1. 2H-SiC [P63mc]: PBEsol+D3(BJ) volume 10.2 Å³ per atom [measured: volume = 10.34 Å³/atom (diffraction)]
2. LuYZrTa [Pmm2]: SevenNet-l3i5 (machine-learned potential) volume 24.8 Å³ per atom
3. SnSi2O6 [C2]: MACE-MPA-0 (machine-learned potential) volume 14.9 Å³ per atom
4. LaRu3Si2 [P6/mmm]: r²SCAN volume 16.7 Å³ per atom [measured: LaRu3Si2 (P63/m): volume = 16.55 Å³/atom (diffraction)]
5. AlAg [R-3m]: PBE volume 17.2 Å³ per atom
6. Pb2ZrTiO6 [P4/mmm]: PET-OMAD-S (machine-learned potential) volume 13.2 Å³ per atom
7. AuIn2 [P-3m1]: PBEsol volume 22.6 Å³ per atom [measured: AuIn2 (Fm-3m): volume = 22.91 Å³/atom (diffraction)]
8. GeSb (germanium antimonide) [P6_3/mmc]: PBE volume 24.8 Å³ per atom
9. Mn2FeNi3 [Cmmm]: MEAM (force field) (remark: doubtful: it relaxed to a cell whose proportions differ from the given one's by over 8%) volume 11.6 Å³ per atom
10. ordered In0.75Ga0.25Sb [P3m1]: PBEsol volume 33.1 Å³ per atom
11. LaPt5 [P6/mmm], +3% biaxial strain in the (0001) plane: PBEsol volume 19.0 Å³ per atom [measured: unstrained LaPt5 (P6/mmm): volume = 18.42 Å³/atom (diffraction)]
12. BiScO3 (bismuth scandate) [Pnma]: PBEsol volume 12.9 Å³ per atom [measured: BiScO3 (C2): volume = 13.73 Å³/atom (diffraction)]
13. Ta2VN3 [P-6]: PET-OMat-S (machine-learned potential) volume 10.8 Å³ per atom
14. ordered GaP0.5As0.5 [Pmn2_1]: LDA volume 20.8 Å³ per atom
15. Pt2NCl [P-4m2], +1.6% biaxial strain in the (001) plane: PBE volume 16.0 Å³ per atom
16. α-SnO [P4/nmm], -1.6% biaxial strain in the (001) plane: PBE+D3(BJ) volume 17.1 Å³ per atom [measured: unstrained SnO (P4/nmm): volume = 17.48 Å³/atom (diffraction)]